Simulation summary

When the (100) orthorhombic ordered GaP0.5As0.5 surface (Pmn2_1, No. 31) (4.0 Å thick film) is calculated with PBE+D3(BJ), the ionization energy is 5.5 eV. We ran PBEsol on the (100) surface of PbSbS2Br (C2/m) (20.5 Å film) and found that its ionization energy is 5.0 eV. We ran PBE on the (11-20) rhombohedral GeS surface (R3m, No. 160) (3.8 Å thick film) and found that its ionization energy is 5.1 eV. Experiment gives GeS (orthorhombic (GeS-type, Pnma)) an ionisation energy of 5.7 eV (photoemission). When an atomically thin sheet of Si4H (Cl substitution at the outermost H sites) is calculated with PBE, the ionization energy is 5.7 eV. We ran HSE06@PBE on the (100) surface of Mg2ZnO3 (P21/m) (5.1 Å film) and found that its ionization energy is 7.7 eV. We ran HSE06 on an atomically thin sheet of GeC and found that its ionization energy is 5.3 eV. When an atomically thin sheet of monoclinic ordered Mo0.5W0.5S2 (C2/m, No. 12) (number of layers: 2) is calculated with PBE+D3(BJ), the ionization energy is 5.3 eV. When the (100) tetragonal KH2N surface (P4_2/ncm, No. 138) (12.4 Å thick film) is calculated with r2SCAN, the ionization energy is 3.6 eV. We ran PBE on the (110) surface of stishovite (SiO2) (P42/mnm) (6.0 Å film) and found that its ionization energy is 8.1 eV. Measurements on SiO2 (amorphous) find an ionisation energy of 9.4 eV. When an atomically thin sheet of 2H-WTe2 (number of layers: 3) is calculated with rev-vdW-DF2, the ionization energy is 4.9 eV. We ran PBEsol on the (010) monoclinic GaCuSSe surface (Cc, No. 9) (15.4 Å thick film) and found that its ionization energy is 5.2 eV. When the (11-20) trigonal InBPSb surface (P3m1, No. 156) (5.8 Å thick film) is calculated with PBEsol, the ionization energy is 4.9 eV. We ran SCAN on the (11-20) trigonal ordered Ga0.5Al0.5P surface (P3m1, No. 156) (5.7 Å thick film) and found that its ionization energy is 6.0 eV. We ran PBE on the (11-20) trigonal AlInSc2N4 surface (P3m1, No. 156) (3.5 Å thick film) and found that its ionization energy is 4.5 eV. We ran HSE06@PBE on the (11-20) surface of BeZn2S3 (P3m1) (3.7 Å film) and found that its ionization energy is 7.2 eV. We ran HSE06@PBE on an atomically thin sheet of ordered Mo0.5W0.5Se2 and found that its ionization energy is 5.3 eV. We ran HSE06 on the (010) orthorhombic SnS surface (Pnma, No. 62) (6.0 Å thick film) and found that its ionization energy is 5.2 eV. As measured, SnS (Pnma) has an ionisation energy of 4.71 eV (single crystal, 300 K, XPS). When the (11-20) surface of Mg2Hg2S3Se (R3m) (8.4 Å film) is calculated with PBE, the ionization energy is 6.0 eV. We ran HSE06@PBE on the (001) cubic AlAs surface (Pa-3, No. 205) (7.0 Å thick film) and found that its ionization energy is 6.0 eV. When AlAs (F-43m) is measured, the ionisation energy is 6 eV. We ran HSEsol on an atomically thin sheet of WS2 (at an in-plane biaxial strain of +1.2%) and found that its ionization energy is 6.2 eV. We ran LDA on the (0001) phenacite-type Ge3N4 surface (6.2 Å thick film) and found that its ionization energy is 6.5 eV. When the (110) surface of HfSiO4 (I41/amd) (4.7 Å film) is calculated with r2SCAN, the ionization energy is 8.2 eV. When the (100) tetragonal TaYO4 surface (I-4m2, No. 119) (8.0 Å thick film) is calculated with MS2, the ionization energy is 6.7 eV. We ran HSE06@PBE on a sheet of GaSe and found that its ionization energy is 6.3 eV.